Simulation summary

β-gallium(II) selenide (P63/mmc), external pressure of 1 GPa; DSH; calculated bandgap: 2.0 eV; vs experiment: GaSe (P63/mmc) at ambient pressure: band gap = 2.0 eV
tetragonal CdK2O2 (I4/mmm); PBEsol; enthalpy of formation: -1.1 eV atom⁻¹
tetragonal HfO4Sn (I41/a); vdW-DF-cx; cell volume per atom: 11 Å3/atom
orthorhombic KSe3Tl (Cmc21); HSE06; reciprocal of the direction-averaged inverse hole effective mass: 1.023 m₀